DFT results

1. VO [P4/nmm], neutral H interstitial, 32-atom cell: r2SCAN+D3(BJ)-ATM (remark: doubtful: the cells may differ in a second way, such as a distortion that only some of them made, so their differences needn't come from the stated change) D(E) averaged from about 0.4 eV below to about 0.4 eV above EF 0.303 states/eV per atom
2. ordered Ta0.5Nb0.5W [F-43m], Zr_Nb defect, site fraction 1/8: DFT-r2SCAN D(E) averaged from about 0.4 eV below to about 0.4 eV above EF 0.725 states/eV per atom
3. RhPt3Zn4 [P4/mmm], Ga_Zn defect, site fraction 1/16: SOGGA (remark: doubtful: the cells may differ in a second way, such as a distortion that only some of them made, so their differences needn't come from the stated change) D(E) averaged from about 0.4 eV below to about 0.4 eV above EF 0.277 states/eV per atom
4. V2Pd [P4/nmm], neutral N_i defect, 24-atom supercell: DFT-PBEsol D(E) averaged from about 0.4 eV below to about 0.4 eV above EF 0.846 states/eV per atom
5. IrPtB4 [Pmm2]: DFT-HSE06 D(E) averaged from about 0.4 eV below to about 0.4 eV above EF 0.242 states/eV per atom
6. Mg2Pt4AlSi3 [P-4m2], neutral Pt_Si defect (8-fold site), 40-atom supercell: DFT-HSE06 D(E) averaged from about 0.4 eV below to about 0.4 eV above EF 0.278 states/eV per atom
7. TiCoPtCu [Pmmm], Au substituting for Pt, 1 in 8: HSE03 D(E) averaged from about 0.4 eV below to about 0.4 eV above EF 0.385 states/eV per atom
8. LaPt4Au8 [I4/mmm], Ag_Pt defect, with 6.25% silver: DFT-r2SCAN D(E) averaged from about 0.4 eV below to about 0.4 eV above EF 0.371 states/eV per atom
9. Zr4ZnPd17Ag2 [I4mm]: GAM D(E) averaged from about 0.4 eV below to about 0.4 eV above EF 0.337 states/eV per atom
10. Nb5Cu4Si4 [I4/m], Pb substituting for Si, 1 in 12: BEEF-vdW D(E) averaged from about 0.4 eV below to about 0.4 eV above EF 0.356 states/eV per atom
11. KFeF3 [Pm-3m]: r2SCAN+rVV10 D(E) averaged from about 0.4 eV below to about 0.4 eV above EF 0.640 states/eV per atom, near-EF spin polarization -100 %, largest on-site spin moment 3.591 μ_B; vs measured: ordered moment = 4.42 μB (for Fe)
12. Y2Rh3GaGe4 [P-4m2], In_Ga defect, site fraction 1/4: r2SCAN+rVV10+SOC D(E) averaged from about 0.4 eV below to about 0.4 eV above EF 0.434 states/eV per atom
13. La6In2Al [P31m]: AM05 D(E) averaged from about 0.4 eV below to about 0.4 eV above EF 1.294 states/eV per atom
14. W2Mo2Ir3Pt [Pmm2]: DFT-HSE06 D(E) averaged from about 0.4 eV below to about 0.4 eV above EF 0.445 states/eV per atom
15. Ba2Sr3Ca4 [C2/m], neutral V_Ca defect (next to 2 Ba, 4 Ca and 6 Sr), 36-atom supercell: DFT-r2SCAN D(E) averaged from about 0.4 eV below to about 0.4 eV above EF 1.316 states/eV per atom
16. V7Ge [Pm-3], Si_Ge defect, site fraction 1/4: MS-PBEl D(E) averaged from about 0.4 eV below to about 0.4 eV above EF 1.021 states/eV per atom
17. Sr2MgIn7 [P-4m2], neutral Ar_i defect, 30-atom supercell: DFT-PBEsol D(E) averaged from about 0.4 eV below to about 0.4 eV above EF 0.312 states/eV per atom
18. Hf6CrSnPb [P-6]: vdW-DF-cx D(E) averaged from about 0.4 eV below to about 0.4 eV above EF 0.863 states/eV per atom
19. rock salt CdO: DFT-PBEsol (remark: doubtful: the average over energy may be far from the value at the Fermi level itself, and can even change the other way) D(E) averaged from about 0.4 eV below to about 0.4 eV above EF 0.266 states/eV per atom
20. TiCrCo2 [P4/mmm]: SOGGA11 D(E) averaged from about 0.4 eV below to about 0.4 eV above EF 0.872 states/eV per atom, near-EF spin polarization 43.93 %, largest on-site spin moment 2.081 μ_B
21. ScTiCu4In2 [P4/mmm], neutral V_In defect (site 1 of 2), 32-atom supercell: DFT-r2SCAN D(E) averaged from about 0.4 eV below to about 0.4 eV above EF 0.409 states/eV per atom
22. YSc2RhAl3Si2 [Amm2], neutral Y_Al defect (site 2 of 2), 36-atom supercell: HLE17 D(E) averaged from about 0.4 eV below to about 0.4 eV above EF 0.458 states/eV per atom
23. CaLa2Cu4Si4 [Immm], neutral V_La defect, 33-atom supercell: HSEsol D(E) averaged from about 0.4 eV below to about 0.4 eV above EF 0.359 states/eV per atom
24. brownmillerite Ca2MnAlO5, Cl_O defect (next to 2 Al), site fraction 1/20: DFT-HSE06 (remark: doubtful: the cell isn't fully relaxed) D(E) averaged from about 0.4 eV below to about 0.4 eV above EF 0.028 states/eV per atom, near-EF spin polarization 100 %, total spin moment per cell 17 μ_B, largest on-site spin moment 3.739 μ_B
25. ordered Sn0.5Ge0.5 [P-1]: optPBE-vdW D(E) averaged from about 0.4 eV below to about 0.4 eV above EF 0.081 states/eV per atom
26. MnNb2S6, neutral V_Nb defect in a sheet, 27-atom supercell: DFT-PBEsol (remark: not the ground state) D(E) averaged from about 0.4 eV below to about 0.4 eV above EF 0.284 states/eV per atom, near-EF spin polarization 14.01 %, total spin moment per cell 7.848 μ_B, largest on-site spin moment 2.687 μ_B
27. TiAlCu6 [Pmm2]: SOGGA D(E) averaged from about 0.4 eV below to about 0.4 eV above EF 0.464 states/eV per atom
28. TiCu4ZnAl2 [P4/mmm]: DFT-r2SCAN D(E) averaged from about 0.4 eV below to about 0.4 eV above EF 0.378 states/eV per atom
29. Pd2Te3 [P-3m1], neutral Te_i defect, 30-atom supercell: DFT-r2SCAN D(E) averaged from about 0.4 eV below to about 0.4 eV above EF 0.512 states/eV per atom
30. Hf3Ti2Pt3 [P6_3/mcm], neutral V_Ti defect, 32-atom supercell: DFT-PBEsol D(E) averaged from about 0.4 eV below to about 0.4 eV above EF 0.937 states/eV per atom
31. AgCd2GaO4 [I-42m], Cl_O defect, site fraction 1/16: rMS-RPBEl D(E) averaged from about 0.4 eV below to about 0.4 eV above EF 0.051 states/eV per atom
32. ScCoSn4 [Fmmm], neutral H_i defect, 24-atom supercell: TPSS D(E) averaged from about 0.4 eV below to about 0.4 eV above EF 0.511 states/eV per atom